First-principles data

Calculations on Bi<sub>3</sub>Sr (Pm-3m) (on the lattice of CaBi3) with PBE yield a computed electronic band gap of 0.00 eV. Experimentally, unstrained Bi3Sr (Pm-3m) has a band gap of 0 eV (a metal, no gap).
Calculations on beta-Li3N (P63/mmc) with PBE yield a computed electronic band gap of 1.26 eV. Experiment gives Li3N (P6/mmm) a band gap of 2.2 eV (300 K).
With GLLB-SC, we obtain for LiAsF<sub>6</sub> (R-3) a computed electronic band gap of 8.75 eV.
Calculations on Cu<sub>3</sub>CdO<sub>4</sub> (Pm) (at 10 GPa) with PW91+U yield a computed electronic band gap of 0.00 eV.
Calculations on ZnMgO<sub>2</sub> (P4mm) with HSE06@PBE yield a computed electronic band gap of 3.80 eV. Experimentally, Mg0.5Zn0.5O (alloy) has a band gap of 4.5 eV (film).
With AM05, we obtain for TiWO5 (Pm) a computed electronic band gap of 1.35 eV.
Calculations on 3R-WS2 (R3m) with r2SCAN+rVV10 yield a computed electronic band gap of 1.17 eV. When it is measured, the optical gap is 2.07 eV (3R).
With rev-vdW-DF2, we obtain for ReMoS<sub>2</sub>Se<sub>2</sub> (P-6m2) (+1.5% uniaxial strain along [11-20], other dimensions held) a computed electronic band gap of 0.00 eV.
With optB86b-vdW, we obtain for NaK<sub>3</sub>Te<sub>2</sub>O<sub>6</sub> (P-3) a computed electronic band gap of 3.57 eV.
Calculations on ZrTiO4 (Cmmm) (-0.75% uniaxial strain along [001]) with HSE06 yield a computed electronic band gap of 3.59 eV. When unstrained ZrTiO4 (alloy, Pbcn) is measured, the band gap is 3.65 eV (diffuse reflectance at room temperature).
Calculations on Cu<sub>3</sub>Ni (Pmmm) (-3.6% biaxial strain in the (001) plane) with AM05 yield a computed electronic band gap of 0.00 eV. In experiments on unstrained Cu0.75Ni0.25 (alloy, Fm-3m), the band gap is 0 eV (metallic, no gap).
With PBE, we obtain for NbTiSi<sub>2</sub> (Pmmm) (-1.5% uniaxial strain along [010]) a computed electronic band gap of 0.00 eV.